Calculated properties

CsIrS2 (R3m) by evGW0@PBEsol → theoretical direct gap Eg,dir 2.170 eV
Li6AsO5I (F-43m) by DFT (PBEsol) (remark: without LO-TO splitting) → highest phonon wavenumber at q = 0 (without LO–TO splitting) 787 cm-1
ordered AlAs0.25P0.75 (Amm2) by r2SCAN meta-GGA → theoretical band-gap energy 1.66 eV
Zn2PAt (I-42d) by AM05 (remark: doubtful: it includes the strain energy of another functional's geometry) → formation energy -0.33 eV/atom
ordered ZnS0.75Te0.25 (R3m), [0001] axis strained uniaxially by -1.5% by HSE06 hybrid DFT → a 3.979 Å, c-axis lattice parameter 38.34 Å, D_calc 4.599 g/cm3, mean nearest-neighbour (NN) spacing 2.367 Å, minimum first-shell distance around S 2.315 Å, longest center-to-vertex distance in the S coordination polyhedron 2.398 Å
Rb2SCl4IBr (I4mm) by DFT (PBEsol) → V/N 29.3 Å3/atom
Cs2MoF5 (P4/mmm), under biaxial strain of -1.5% in the (001) plane by PET-OMat-S (machine-learned potential) (remark: not the ground state) → ΔE vs. the undeformed cell 1.185 meV atom⁻¹, average in-plane stress (σxx + σyy)/2 (tensile > 0) -0.529 GPa
BaLaFeO4 (I4mm) by HSE06 hybrid DFT (remark: doubtful) → theoretical band-gap energy 1.09 eV
RhPI2 (P3m1) by r2SCAN+D3(BJ) → theoretical band-gap energy 0.00 eV
HfZr5C3N3 (P3m1), lattice parameters set to HfNb5C3N3 values by HSE06 hybrid DFT → N(E) within ~0.4 eV of EF 0.172 states/eV per atom
ordered TiS0.5Se0.5Te (Pm) by r2SCAN+D3(BJ) → formation energy -1.15 eV/atom
SrCoSi (P4/nmm) by DFT (PBEsol) (remark: without LO-TO splitting) → highest phonon wavenumber at q = 0 (without LO–TO splitting) 399 cm-1
GeSi5 (Imm2), [010] axis strained uniaxially by -2.25% by GFN1-xTB (tight binding) → theoretical band-gap energy 0.27 eV
Sr2Cu2InSi (P4mm) by HSE06 hybrid DFT → minimum optical phonon frequency ω_min at the Γ point (imaginary modes negative) 38.27 cm-1
ordered KSi0.5Ge0.5H3 (Pm) by r2SCANh+SOC → theoretical band-gap energy 2.96 eV
ZrAg5 (P4/mmm) by PET-OMat-S (machine-learned potential) → formation energy -0.02 eV/atom
Zr2N2S (I4/mmm) by WC (remark: without LO-TO splitting) → highest phonon wavenumber at q = 0 (without LO–TO splitting) 632 cm-1
Nb5Cr (Cmmm), pressure: 20 GPa by r2SCAN meta-GGA → a 4.533 Å, cell parameter along the b axis 13.02 Å, c-axis lattice parameter 3.141 Å, D_calc 9.253 g/cm3, mean nearest-neighbour (NN) spacing 2.624 Å, minimum first-shell distance around Cr 2.584 Å
h-BN (P63/mmc) by r2SCAN+rVV10 → V/N 8.8 Å3/atom; vs measured: volume = 9.04 Å³/atom (diffraction)
FrCsPb2F6 (Fm-3m), -0.8% biaxial strain in the (111) plane by DFT (PBEsol) (remark: without LO-TO splitting) → highest phonon wavenumber at q = 0 (without LO–TO splitting) 422 cm-1
In2Ga3BP6 (Pmm2) by GFN1-xTB (tight binding) → minimum optical phonon frequency ω_min at the Γ point (imaginary modes negative) 42.67 cm-1
BaCa2LaCu (P4/mmm) by DFT (PBEsol) → basal-plane ρλ 27.42 10⁻¹⁶ Ω m², ρλ along the c-axis 18.52 10⁻¹⁶ Ω m², isotropic Poisson ratio (VRH) 0.266, longitudinal wave speed cL in a polycrystal 3.371 km/s, transverse acoustic velocity vT in polycrystalline form 1.903 km/s, Debye temperature from elastic constants 188.4 K
CsMgAgTe2 (I-4m2) by r2SCAN+D4 → V/N 33.3 Å3/atom
LiAgAl2Te2Se2 (C2) by DD-RSH-CAM → theoretical band-gap energy 2.66 eV